First-principles data

formula & symmetry & functional & remark & E$_{f}$ [eV/atom] & measured \\
\hline
intermetallic ZrAuGa & No. 187 & r2SCAN & - & -0.69 & - \\
strontium titanium trioxide & No. 148 & r²SCAN+D3(BJ)-ATM & - & -3.37 & SrTiO3 (Pm-3m): formation enthalpy = -1671 kJ/mol (298 K, Kubaschewski's thermochemical tables) \\
CaAg2GeS4 & I222 & SevenNet-0 (machine-learned potential) & - & -0.70 & - \\
Sn$_{3}$S$_{4}$Se$_{2}$ & No. 12 & r²SCAN+rVV10 & doubtful: it includes the strain energy of another functional's geometry & -0.54 & - \\
intermetallic Zr$_{2}$Bi & No. 139 & PET-MAD-S 1.6 (machine-learned potential) & - & -0.42 & - \\
Sn7Si5C2 & R3m & r²SCAN+SOC & - & 0.58 & - \\
ScTiCu & P4/nmm & HSE06 & - & -0.09 & - \\
SrAgZn2Al & Imm2 & MACE-MPA-0 (machine-learned potential) & - & -0.24 & - \\
CdGa$_{2}$Se$_{2}$Te$_{2}$ & No. 5 & LDA & - & -0.43 & - \\
TlIn3H4O4 & P1 & r²SCAN+D3(BJ) & - & -0.73 & - \\
GaAl$_{3}$As$_{2}$Bi$_{2}$ & No. 8 & r2SCAN & - & -0.23 & - \\
Ta3NbNi2 & Fmm2 & PET-OMat-S (machine-learned potential) & - & -0.22 & - \\
Sc$_{2}$Ga$_{2}$AlAs$_{5}$ (scandium gallium aluminum arsenide) & No. 119 & PBEsol & - & -0.48 & - \\
intermetallic MgYScPt$_{2}$ & No. 119 & SevenNet-0 (machine-learned potential) & - & -1.00 & - \\
Mo$_{2}$WSi$_{6}$ (molybdenum tungsten silicide) & No. 21 & r2SCAN & - & -0.38 & - \\
TiVC (titanium vanadium carbide) & No. 65 & r²SCAN+SOC & doubtful: it includes the strain energy of another functional's geometry & -0.69 & - \\